Simulation summary

formula  space group  system  method  remark  result  observed
cubic tantalum carbide  -  -  optB88-vdW  -  volume 11 Å³ per atom  volume 11.04 Å³/atom (diffraction)
bismite (bismuth oxide)  -  -  r2SCAN0  -  volume 17 Å³ per atom  volume 16.47 Å³/atom (diffraction)
monoclinic gallium oxide  -  -  BLYP  -  calculated least direct gap 1.88 eV  smallest direct gap 4.9 eV (β, ARPES)
Pd₃Gd  Pm3̄m  -  vdW-DF-cx  -  lattice constant a 4.083 Å  a = 4.08 Å (diffraction)
B2 GaRu  Pm3̄m  -  RPBE  -  magnetic moment 0.0 μB per atom  -
skutterudite iridium triantimonide  -  -  HSEsol  -  lattice constant a 9.205 Å  a = 9.256 Å (skutterudite)
gold(III) chloride  P2₁/c  -  LDA  -  formation energy -0.5 eV per atom  formation enthalpy -118 kJ/mol (monoclinic, 298.15 K)
B2 IrZr  -  -  r2SCAN+D4  -  spin moment of Ir 0.00 μB  -
Ti3GeC2  P63/mmc  -  HSEsol  -  elastic constant C33 384 GPa; elastic constant C44 158 GPa; elastic constant C66 152 GPa  -
cubic Mo₄GaS₈  -  -  HSE06  -  calculated least direct gap 0.87 eV  -
PdCrO2  R-3m  -  HSEsol, Reuss's bound, as under hydrostatic pressure  -  bulk modulus 194 GPa  -
CdI2-type titanium dichloride  P3̄m1  -  BEEF-vdW  -  volume 24 Å³ per atom  -
cesium hexafluorohafnate  P3̄m1  -  optB86b-vdW  -  lattice constant a 6.365 Å; lattice constant c 4.967 Å  a = 6.39, c = 5 Å (diffraction)
chalcopyrite copper indium telluride  -  -  HSEsol  -  elastic constant C33 71.5 GPa; elastic constant C44 30.9 GPa; elastic constant C66 31.4 GPa  -
Sn₄Ba₈S₁₅  Pca2₁  -  HSE06+D3  -  calculated least direct gap 2.85 eV  band gap 2.31 eV (orthorhombic)
orthorhombic FeLuO₃  -  -  optB88-vdW  -  formation energy -2.7 eV per atom  -
zinc-blende GaSb  F-43m  -  HSE06+D3  -  formation energy -0.2 eV per atom  formation enthalpy -41.8 kJ/mol (298 K)
Magnéli phase V₅O₉  -  -  LAK  -  magnetic moment 0.5 μB per atom  -
orthoferrite SmFeO₃  Pnma  -  BEEF-vdW  4f moments left out  spin moment of Fe 3.64 μB  ordered moment 3.692 μB (single crystal, for Fe, single-crystal neutron diffraction at 300 K)
CuCaP₂O₇  P2₁/c  -  r2SCAN0  in its own antiferromagnetic order  magnetic moment 0.0 μB per atom  -
Nb₂K₃AsSe₁₁  Cc  -  rev-vdW-DF2  -  lattice constant a 14.899 Å; lattice constant b 12.901 Å; lattice constant c 9.890 Å; cell angle β 100.05 degrees  -
CePO4  P21/c  -  optB86b-vdW  -  lattice constant a 6.473 Å; lattice constant b 7.032 Å; lattice constant c 8.219 Å; cell angle β 126.39 degrees  b = 7.025 Å (powder X-ray diffraction, on the paper's own axes)
C15 NbCr2  Fd-3m  -  PBE+D3  -  isotropic shear modulus 66.2 GPa; isotropic Young's modulus 182 GPa; isotropic Poisson's ratio 0.375; elastic constant C11 321 GPa; elastic constant C12 204 GPa; elastic constant C13 204 GPa  shear modulus 79.6 GPa (experiment quoted from Chu et al. 1995), Young's modulus 220 GPa (Laves, 298 K, approximate value), Poisson's ratio 0.32 (experiment quoted from Thoma et al. 1997)
Sn₃ZnCs₂Se₈  P2₁2₁2₁  -  PBE+D3  -  formation energy -0.7 eV per atom  -
SnGa₂GeS₆  Fdd2  -  r2SCAN, corrected for spin-orbit coupling  -  calculated band gap 1.4 eV  -
IrHo  Pm3̄m  -  r2SCAN+D4  -  formation energy -1.0 eV per atom  formation enthalpy -161 kJ/mol (298 K, high temperature calorimetry)
tetragonal scheelite bismuth vanadate  -  -  r2SCAN+D3  -  static dielectric constant 61  BiVO4 (C2/c): static permittivity 68 (polycrystal, microwave measurement at 5 GHz)
B1 sodium fluoride  -  structure from r2SCAN relaxation  mTASK  -  calculated least direct gap 11.73 eV  band gap 11.5 eV (approximate value)
FeCaSi₂O₆  C2/c  -  r2SCAN+D4  -  formation energy -2.8 eV per atom  formation enthalpy -2839.9 kJ/mol (hedenbergite, 298.15 K)
Na₃Li(SO₄)₂·6H₂O  R3c  -  revPBE+D3  -  bulk modulus 31 GPa  -
AgAlTe2  I-42d  -  HSE06+D3  -  calculated band gap 2.3 eV  band gap 2.27 eV (chalcopyrite, direct)
ThBa₃Se₇  Imm2  -  r2SCAN+D4  -  volume 32 Å³ per atom  -